Computed values

[evGW@r²SCAN] trigonal Mo₂SSe₂Te (#156): calculated band gap = 1.08 eV
[DFT (r2SCAN)] cubic HgNi₇ (#225) (remark: doubtful): Hill shear modulus = 80.36 GPa, VRH-averaged elastic modulus E = 211.3 GPa, C11 = 254.8 GPa, C12 = 157.2 GPa, C44 = 112.3 GPa, Poisson's ratio from the Hill-averaged bulk and shear moduli = 0.314
[hybrid DFT (HSE06)] tetragonal Co₂FeRh (#123): D(E) averaged from about 0.2 eV below to about 0.2 eV above EF = 0.284 states/eV per atom, spin polarization around the Fermi energy = -51.03 %, maximum site-projected spin moment = 3.409 Bohr magnetons
[r²SCAN+D3(BJ)] monoclinic C₆F₆ (#14) (remark: doubtful: two programs disagree under rVV10): average volume per atom = 12.0 Å³ per atom; vs expt.: C6F6 (I41/a): volume 12.62 Å³/atom (125 K, diffraction)
[r²SCAN+SOC] tetragonal B₂Co₂Fe (#127): calculated band gap = 0.00 eV
[DFT-PBEsol] rhombohedral Cu₂MnO₆Te (#146): D(E) averaged from about 0.2 eV below to about 0.2 eV above EF = 0.554 states/eV per atom, spin polarization around the Fermi energy = 40.58 %, maximum site-projected spin moment = 2.916 Bohr magnetons
[rVV10] Li4H16PN3C4O12 (P1) (remark: doubtful: it relaxed to a cell whose proportions differ from the given one's by over 8%): me* = 3.70 m₀
[DFT-PBEsol] tetragonal Al₃Mn (#136), +1.6% biaxial strain parallel to (001): net magnetic moment μ = 0.25 μB per atom
[HISS] CeAs5 (P21/m), at 3 GPa: calculated band gap = 0.00 eV
[r²SCAN+D3(BJ)] triclinic C₁₄H₁₂O₈S₄ (#2), -1% axial strain in the [001] direction: length of lattice vector a = 6.856 Å, cell parameter along the b axis = 7.784 Å, c-axis length = 8.287 Å, calculated density = 1.738 g cm⁻³, average nearest-neighbor distance = 1.249 Å, distance from sulfur to the closest atom in its first coordination shell = 1.735 Å; vs expt.: C14H12O8S4 (P-1): a = 6.867, b = 7.878, c = 8.434 Å (single crystal, 100 K, single-crystal X-ray diffraction, on the paper's own axes)
[vdW-DF-cx] V6O (P-31m): calculated band gap = 0.00 eV
[DFT (r2SCAN)] FeNiHf2O6 (R3) (remark: doubtful: the run may have ended in a false, metastable or unconverged electronic or spin state): maximum site-projected spin moment = 3.707 Bohr magnetons